First-principles data

We ran SCAN on AgCu3Pt2 in #156 and found that its volume is 13.5 Å³/atom. We ran HSE03 on La2AlGe in #5 and found that its density of states within about 0.4 eV of the Fermi level is 0.733 states/eV per atom. We ran GGA-PBEsol on Ba4SbCl5 in #71 and found that its shear modulus (Hill average) is 11.90 GPa, its Young's modulus (Hill average) is 31.09 GPa, its highest zone-centre vibration of the computed cell is 178.0 cm⁻¹, its Poisson's ratio (Hill average) is 0.306, its longitudinal speed of sound in a polycrystal is 3.323 km/s and its transverse speed of sound in a polycrystal is 1.757 km/s. When BaSnS3 in R-3c is calculated with GGA-PBEsol, the volume is 24.8 Å³/atom. We ran HSE06 hybrid DFT on Sr3CaS3O in #123 and found that its formation energy is -2.26 eV/atom. When LaHgHfAs3 in #11 is calculated with MACE-MPA-0 (machine-learned potential), the lowest optical phonon at the zone centre (negative if imaginary) is 33.54 cm⁻¹. When KLiO in #64 (+0.75% [100]/[010] shear strain) is calculated with DD-RSH-CAM, the calculated smallest direct gap is 6.243 eV. We ran r2SCAN meta-GGA on ordered GaAs0.5Sb0.5 in #8 (+3% uniaxial deformation along [100], cell otherwise fixed) and found that its mean distance to the nearest neighbour is 2.530 Å, its shortest distance from Sb to its first shell of neighbours is 2.631 Å and its longest distance from Sb to its first shell of neighbours is 2.686 Å. We ran r2SCAN meta-GGA on CaMg3 in #225 (remark: without LO-TO splitting) and found that its highest zone-center phonon frequency is 238 cm-1. When HfZrV2Ge2 in #107 is calculated with HISS, the volume is 16.4 Å³/atom. When Cu3AsTe2Se2 in #5 is calculated with r2SCAN meta-GGA, the volume is 23.9 Å³/atom. We ran r2SCAN meta-GGA on MgGa in #221 and found that its density of states within about 0.2 eV of the Fermi level is 0.319 states/eV per atom, its mean Fermi velocity is 15.02 10⁵ m/s, its Drude plasma energy (mean over directions) is 10.44 eV and its resistivity times mean free path, ρλ (mean over directions) is 7.193 10⁻¹⁶ Ω m². When CrIrTe in #63 is calculated with r2SCAN+rVV10, the volume is 20.1 Å³/atom. When Li2HfI6 in R-3 is calculated with vdW-DF3-opt2 (remark: without LO-TO splitting), the highest zone-center phonon frequency is 239 cm-1. Measurements on Bi2S3 (Pnma) find a smallest direct gap of 1.7 eV (electrodeposited film). We ran HSE06 hybrid DFT on Bi2S3 in R-3c (+1.6% uniaxial strain along [0001], other dimensions held) and found that its calculated smallest direct gap is 1.962 eV, its energy relative to the unstrained cell is 1.156 meV/atom and its uniaxial stress, positive in tension is 0.827 GPa. We ran HSE06 hybrid DFT on Nb5Mo in #65 and found that its volume is 17.4 Å³/atom. When AgMg4Zn in Cmmm is calculated with HSE06 hybrid DFT, the formation energy is -0.09 eV/atom. When Cd2Zn2SSe3 in Amm2 is calculated with HSE06 hybrid DFT, the formation energy is -0.82 eV/atom. We ran GGA-PBEsol on Sr2AuAs in #225 and found that its bulk modulus is 48 GPa. Measurements on Si3N4 (phase not stated) find a thermal conductivity of 20 W/(m K) (ceramic, 293 K, 97% dense). We ran GGA-PBEsol on cubic silicon nitride and found that its lowest optical phonon at the zone centre (negative if imaginary) is 309.4 cm⁻¹, its mean lattice thermal conductivity at 300 K is 119.2 W/(m K) and its mean lattice thermal conductivity at 300 K with a single isotope of each element is 122.9 W/(m K). When unstrained SrRu2O6 (layered hexagonal, Ru honeycomb, P-31m) is measured, the highest zone-centre phonon is 632.5 cm⁻¹ (powder, 300 K, polarized Raman). When SrRu2O6 in P-31m (+1.6% biaxial strain in the (10-10) plane, other dimensions held) is calculated with GGA-PBEsol (remark: without LO-TO splitting), the highest zone-center phonon frequency is 645 cm-1. When Hf2Ti2SSe7 in #156 is calculated with HSE06+D3(BJ), the calculated band gap is 0.25 eV. We ran PBEsol+DMFT on Ta2MoCO2 in #6 and found that its largest lasting moment of a d shell in the paramagnet is 0.349 μB, its largest instantaneous moment of a d shell is 1.753 μB and its mass enhancement of the quasiparticles is 1.268. When CaGeO3 perovskite in Pnma (+1% uniaxial strain along [001]) is calculated with GGA-PBEsol, the calculated band gap is 2.31 eV.